Calculated properties

rev-vdW-DF2 run on hexagonal LuCo3B2 [P6/mmm, hexagonal] finished: spin moment of Co = 0.00 μB
DFT (r2SCAN) run on alpha-bismuth oxide [P2_1/c, monoclinic] finished: cohesive energy = 3.90 eV per atom; vs experiment: cohesive energy = 3.61 eV per atom (heats of formation)
HSEsol run on orthorhombic cadmium stannate finished: theoretical least direct gap = 2.14 eV
r2SCANh run on full-Heusler LiPd2Ge finished: lattice constant a = 6.009 Å; vs experiment: a = 6.008 Å (Heusler L21, 300 K, powder XRD)
B3LYP run on rock-salt silver fluoride finished: theoretical least direct gap = 3.33 eV; vs experiment: smallest direct gap = 4.63 eV (single crystal, direct transition at zone centre)
vdW-DF2 run on triclinic copper tungstate finished: energy of formation = -1.92 eV/atom; vs experiment: formation enthalpy = -1105 kJ/mol, or -1.9088 eV/atom (298 K)
PBE0 run on A15 Nb3Pb [Pm-3n, cubic] finished: energy of formation = -0.04 eV/atom; vs experiment: formation enthalpy = -41.6 kJ/mol (high-temperature direct synthesis calorimetry)
r2SCANh run on rock-salt rubidium chloride [Fm-3m, cubic] finished: TO phonon at Γ = 117 cm⁻¹; vs experiment: zone-centre TO phonon = 119 cm⁻¹ (far-infrared spectroscopy)
optB88-vdW run on zircon-type terbium phosphate finished: energy of formation = -3.24 eV/atom; vs experiment: formation enthalpy = -1969 kJ/mol (powder, 298.15 K, oxide-melt solution calorimetry)
B3LYP run on monoclinic BiVO2(SeO3)2 [P2_1/c, monoclinic] (remark: it relaxed far from the starting structure) finished: lattice constant a = 7.401 Å, lattice constant b = 7.226 Å, lattice constant c = 29.232 Å, cell angle β = 86.75 degrees
r2SCAN+D3 run on spinel tricobalt tetrasulfide finished: spin moment of Co = 1.94 μB
LC-ωPBE run on rhombohedral gallium fluoride [R-3c, rhombohedral], on the r2SCAN structure finished: theoretical band gap = 13.58 eV; vs experiment: band gap = 9.8 eV
SCAN run on L12 CrPt3 finished: energy of formation = -0.40 eV/atom
PBE+U run on Bi2Mo2O9 [P21/c] (remark: without LO-TO splitting) finished: top optical phonon = 898 cm-1
vdW-DF2 run on cubic sodium bromate [P2_13, cubic] finished: bulk modulus = 32 GPa; vs experiment: bulk modulus = 29.96 GPa (cubic, single crystal, 298 K, Hill average of single-crystal constants, adiabatic, ultrasonic pulse)
r2SCAN+D4 run on zircon-type YAsO4 [I41/amd] finished: energy of formation = -2.67 eV/atom
revPBE+D3 run on 1T-nickel ditelluride [P-3m1, trigonal] (remark: D3 may have made this false) finished: longitudinal speed of sound = 4.06 km/s, transverse speed of sound = 2.26 km/s, Debye temperature = 265 K
r2SCAN+rVV10 run on orthorhombic Ba3GeS5 [Pnma, orthorhombic] finished: volume = 27.4 Å³/atom; vs experiment: volume = 27.49 Å³/atom (296 K, diffraction)
r2SCAN+D3 run on hauerite (MnS2) [Pa-3] (remark: D3 may have made this false) finished: spin moment of Mn = 4.24 μB; vs experiment: ordered moment = 5 μB (pyrite, for Mn)
MS2 run on monoclinic Fe4Al13 finished: volume = 14.1 Å³/atom
r2SCAN0 run on rutile nickel fluoride [P4_2/mnm, tetragonal] finished: theoretical least direct gap = 7.84 eV; vs experiment: band gap = 9.0 eV
HSE06+D3 run on phenacite-type lithium molybdate finished: lattice constant a = 14.139 Å, lattice constant c = 9.450 Å; vs experiment: a = 14.24 Å
BEEF-vdW run on goslarite (ZnSO4·7H2O) finished: bulk modulus = 23 GPa
DFT (PBE) run on tetragonal BaNd2ZnO5 [I4/mcm, tetragonal] finished: lattice constant a = 6.816 Å, lattice constant c = 11.672 Å; vs experiment: a = 6.775, c = 11.548 Å (diffraction)
LAK run on luberoite (Pt5Se4) finished: lattice constant a = 6.727 Å, lattice constant b = 4.737 Å, lattice constant c = 11.443 Å, cell angle β = 101.86 degrees; vs experiment: a = 6.577, b = 4.61, c = 11.122 Å (X-ray diffraction, on the paper's own axes)
r2SCANh run on KBiSe2 [R-3m], on the r2SCAN+rVV10 structure finished: theoretical least direct gap = 2.25 eV; vs experiment: KBiSe2 (alloy, Fm-3m): band gap = 0.84 eV (diffuse reflectance)
revPBE+D3 run on CsCl-type HoRh finished: volume = 18.9 Å³/atom; vs experiment: volume = 19.44 Å³/atom (diffraction)
r2SCAN+D3 run on rutile manganese(II) fluoride [P4_2/mnm, tetragonal] (remark: D3 may have made this false) finished: spin moment of Mn = 4.21 μB; vs experiment: ordered moment = 5 μB (rutile, for Mn)
B3LYP run on orthorhombic Cs2AgF4 [Cmce, orthorhombic], on the r2SCAN structure finished: theoretical band gap = 2.54 eV; vs experiment: Cs2AgF4 (phase not stated): optical gap = 2.2 eV (charge-transfer absorption, optical absorption)
revTPSS run on B11 ZrAg finished: volume = 19.5 Å³/atom; vs experiment: volume = 19.85 Å³/atom (diffraction)
B3LYP run on ErPdSb [F-43m] finished: isotropic shear modulus = 42.8 GPa, isotropic Young's modulus = 110 GPa, isotropic Poisson's ratio = 0.290, elastic constant C11 = 134 GPa, elastic constant C12 = 64.6 GPa, elastic constant C13 = 64.6 GPa; vs experiment: Young's modulus = 123 GPa (half-Heusler, polycrystal, spark plasma sintered, PEM)
revPBE+D3 run on monoclinic Li2In2SiS6 [Cc, monoclinic] finished: theoretical least direct gap = 2.19 eV; vs experiment: band gap = 3.61 eV (powder)